Simulation summary

At the PET-OMat-S (machine-learned potential) level, TaAs2PO10 (Fmmm, no. 69) (8 GPa) shows a V/N of 9.7 Å³/atom.
According to r²SCAN, calcium hydride (CaH2) (P42/mnm, no. 136) has a V/N of 15.7 Å³/atom. Experiment gives CaH2 (Pnma) a volume of 12.23 Å³/atom (293 K, diffraction).
At the HSE06 level, sodium phosphide (Na3P) (Pm-3m, no. 221) shows a V/N of 41.1 Å³/atom. Measurements on Na3P (P63/mmc) find a volume of 23.32 Å³/atom (165 K, diffraction).
At the LDA level, COTe (R3m) shows a V/N of 23.4 Å³/atom.
At the PBEsol level, Co2TaSi2 (I4/mmm) shows a V/N of 12.4 Å³/atom.
At the PBEsol level, Y3ScO6 (R3, no. 146) (uniaxial strain ∥ [0001]: +0.8%) shows a V/N of 13.6 Å³/atom.
According to r²SCAN, NiAs-type BaO (P63/mmc) (-1.6% biaxial strain in the (11-20) plane) has a V/N of 20.2 Å³/atom.
According to r²SCAN, SnSiC2 (Pmm2, no. 25) has a V/N of 15.8 Å³/atom.
According to LDA, Si6CSn4Ge (P1, no. 1) has a V/N of 21.5 Å³/atom.
According to PBEsol, SnSi2 (Pmna, no. 53) (uniaxial strain ∥ [010]: +3%) has a V/N of 23.8 Å³/atom.
According to HSE06, β-magnesium molybdate (-1.5% (001) biaxial strain) has a V/N of 13.1 Å³/atom. Experimentally, unstrained MgMoO4 (C2/m) has a volume of 13.23 Å³/atom (293 K, diffraction).
At the PBEsol level, Ti2Mo3 (C2/m) shows a V/N of 15.4 Å³/atom.